hybrid DFT (HSE06) run on Al4NP2As (Cm) finished: computed band gap = 0.99 eV
DD-PBE0 run on hafnium nitride bromide (HfNBr) (P4/nmm) finished: computed band gap = 3.55 eV
DFT-PBEsol run on LuYO3 (P21/m) finished: computed band gap = 2.36 eV
r2SCANh run on Cs2SiAs2 (Ibam) finished: computed band gap = 1.93 eV
hybrid DFT (HSE06) run on La2P (Pnnm) finished: computed band gap = 0.00 eV
HSE03 run on Zr2Hf (P6/mmm), -1% biaxial strain in the (0001) plane finished: computed band gap = 0.00 eV; vs lab value: unstrained Zr2Hf (phase not stated): band gap = 0 eV (a metal, no gap)
GW (G0W0@PBE) run on BeZn2CdTe4 (P-42m) finished: computed band gap = 2.27 eV
hybrid DFT (HSE06) run on ZnAgCaSi2 (I-4m2), +3% biaxial strain in the (001) plane finished: computed band gap = 0.00 eV
DFT (r2SCAN) run on V4Rh4Ga2BiSb (I-4), on the lattice of Nb4Rh4Ga2BiSb finished: computed band gap = 0.49 eV
hybrid DFT (HSE06) run on Sn2InPtBa (Imm2), +1.6% biaxial strain in the (001) plane, other dimensions held finished: computed band gap = 0.00 eV
hybrid DFT (HSE06) run on ZrGeSb (P4/nmm), +2% uniaxial strain along [001], other dimensions held finished: computed band gap = 0.00 eV
GW (G0W0@HSE06) run on chalcopyrite zinc tin diarsenide, -2.4% uniaxial strain along [001], other dimensions held finished: computed band gap = 0.84 eV; vs lab value: unstrained ZnSnAs2 (I-42d): band gap = 0.7 eV (polycrystal, thermal gap from Arrhenius slope of high-temperature conductivity)
hybrid DFT (HSE06) run on Z-phase TaCrN (P4/nmm), +1.5% biaxial strain in the (001) plane finished: computed band gap = 0.00 eV
hybrid DFT (HSE06) run on Zn2Si2P2SbAs (P1) finished: computed band gap = 1.49 eV
hybrid DFT (HSE06) run on CaAu2F8 (C2/m) finished: computed band gap = 4.13 eV
DFT (r2SCAN) run on BVO4 (I4_1/amd) finished: computed band gap = 1.35 eV
HISS+SOC run on Cd3SrO4 (Pm-3m), on the lattice of SrCa3O4 finished: computed band gap = 1.68 eV
r2SCAN+rVV10 run on Ti4GeC2S (P-6m2), on the lattice of Hf4GeC2S finished: computed band gap = 0.00 eV
hybrid DFT (HSE06) run on Ca2BN2Br (R-3m) finished: computed band gap = 4.05 eV
B3LYP run on AlGa2InSb4 (Amm2), -3% biaxial strain in the (100) plane finished: computed band gap = 1.01 eV
DFT (LDA) run on AlSb (F-43m), +0.75% shear strain between [110] and [001] finished: computed band gap = 1.08 eV; vs lab value: unstrained AlSb (sphalerite, F-43m): band gap = 1.6 eV (298 K)
DFT (LDA) run on Ir3Ti (R-3m) finished: computed band gap = 0.00 eV
M08-SO run on In3BP4 (Amm2) finished: computed band gap = 2.44 eV
optB88-vdW run on MgPb6Se7 (I4/mmm) finished: computed band gap = 0.66 eV